Simulation summary

With HSE06, we obtain for the holmium gallium sulfide Ho3GaS6 in Cmc2_1 (remark: 4f levels left out) a theoretical least direct gap of 3.08 eV. As measured, it has a band gap of 3.03 eV (powder, optical absorption edge).